Formula & Space group & System & Method & Formation enthalpy [eV/atom] & lab value \\
\hline
NiAl$_3$Ge$_3$ & Pmm2 & - & DFT-r2SCAN & -0.19 & - \\
RbLuZnWO$_6$ & P2$_1$ & - & r²SCANh & -2.57 & - \\
Al$_2$HfSe$_5$ & P3m1 & - & r²SCAN+rVV10 & -1.19 & - \\
CoPd5 & P4/mmm & - & DFT-r2SCAN & -0.01 & - \\
pyrochlore Tl$_2$Nb$_2$O$_7$ & - & - & DFT-r2SCAN & -2.12 & - \\
CaAuGaO$_4$ & C2/c & - & DFT-r2SCAN & -1.81 & - \\
RaRhCuH$_6$ & I4/mcm & - & DFT-r2SCAN & -0.30 & - \\
K$_2$Cu$_4$Co$_2$S$_5$ & I4/mmm & - & DFT-r2SCAN & -0.60 & - \\
CuMn$_4$GaSe$_8$ & F-43m & - & DFT-r2SCAN & -0.71 & - \\
AuNbSe$_4$ & P6$_3$/mmc & - & r²SCAN+rVV10 & -0.39 & - \\
AuZn$_2$In & Pmmn & - & r²SCAN+rVV10 & -0.14 & - \\
V2Fe2C3 & C2/m & - & DFT-r2SCAN & -0.18 & - \\
Mo$_4$Si & R-3m & - & DFT-r2SCAN & -0.15 & - \\
Cu$_2$ZnGe$_2$ & Cmmm & - & DFT-r2SCAN & 0.12 & - \\
Ag2HfSiO5 & Fmmm & - & DFT-r2SCAN & -2.27 & - \\
Bi$_2$FeTe$_5$ & P2/m & - & r²SCAN+rVV10 & -0.14 & - \\
CaScCF & R-3m & - & DFT-r2SCAN & -1.58 & - \\
NaAgFe$_2$S$_4$ & Pc & - & DFT-r2SCAN & -0.67 & - \\
LiVMo$_2$N$_4$ & Pnnm & - & DFT-r2SCAN & -0.95 & - \\
Mg$_5$CBi$_2$ & C2/m & - & r²SCAN+rVV10 & -0.15 & - \\
GeSi$_2$N$_4$ & Cc & - & DFT-r2SCAN & -0.91 & - \\
Zn$_2$RhO$_4$ & Imma & no spin & DFT-r2SCAN & -1.28 & - \\
ScAlP2 & Pnma & - & r²SCAN+rVV10 & -0.94 & - \\
Cu6InP3 & P3m1 & - & r²SCAN+rVV10 & -0.10 & - \\
Li2Mn2GeO5 & P21 & - & DFT-r2SCAN & -2.04 & - \\
NbO2 & P-4 & - & r²SCANh & -2.64 & NbO2 (I41/a): formation enthalpy -796.2 kJ/mol (298 K) \\
alpha-MnTe & - & - & r²SCAN+rVV10 & -0.55 & formation enthalpy -108.7 kJ/mol (powder, 298 K, EMF with liquid electrolyte) \\
Pb$_4$OSe$_3$ & Pm-3m & - & r²SCAN+rVV10 & -0.55 & - \\
Cu$_4$CrSe$_5$ & P-3m1 & - & r²SCAN+rVV10 & -0.31 & - \\
BaMoAgP3 & P4/mmm & - & DFT-r2SCAN & -0.52 & - \\
AuTaO$_4$ & P2$_1$/c & - & DFT-r2SCAN & -1.73 & - \\
In2MoO6 & C2/c & - & r²SCAN+rVV10 & -1.98 & - \\